Simulation summary

Within r2SCAN meta-GGA, W2Ge (space group P21/m) is found to have a volume of 18.4 Å³/atom.

Cu3In (space group P63/mmc) (no spin) was studied in r2SCAN meta-GGA, where its volume equals 13.8 Å³/atom.

Fe3Rh4Cd (space group Im-3m) was studied in r2SCAN meta-GGA, where its volume equals 14.2 Å³/atom.

Pd2MnIn (space group Pmma) was studied in r2SCAN meta-GGA, where its volume equals 16.3 Å³/atom.

Within r2SCAN meta-GGA, Os2Tc5Re2Ge (space group Amm2) is found to have a volume of 14.2 Å³/atom.

InNd2Ge2 (space group P4/mbm) was studied in r2SCAN meta-GGA, where its volume equals 24.8 Å³/atom. Experiment gives it a volume of 24.30 Å³/atom (diffraction).

Al3Mo2Sr3 (space group Cmcm) was studied in r2SCAN meta-GGA, where its volume equals 30.2 Å³/atom.

Within r2SCAN+U, MnNiLa2O6 (space group P321) is found to have a volume of 12.0 Å³/atom.

Zr3HfTh2Se6S6 (space group P1) was studied in r2SCAN+rVV10, where its volume equals 25.2 Å³/atom.

Al3MnGe (space group P1) was studied in r2SCAN meta-GGA, where its volume equals 15.4 Å³/atom.

Within r2SCAN+rVV10, Ti2OsTe4 (space group Cm) is found to have a volume of 23.5 Å³/atom.

Within r2SCAN+rVV10, Ta2Te5 (space group C2/m) is found to have a volume of 27.2 Å³/atom.

Bi3LaO6 (space group P6/mmm) was studied in r2SCAN+rVV10, where its volume equals 16.9 Å³/atom.

CoGeS4 (space group P1) was studied in r2SCAN+rVV10, where its volume equals 19.0 Å³/atom.

Fe6SiP2 (space group P-6) was studied in r2SCAN meta-GGA, where its volume equals 11.2 Å³/atom.

Within r2SCANh, MnLiO2 (space group I4_1/a) is found to have a volume of 9.1 Å³/atom. Experimentally, MnLiO2 (Pmmn) has a volume of 9.23 Å³/atom (diffraction).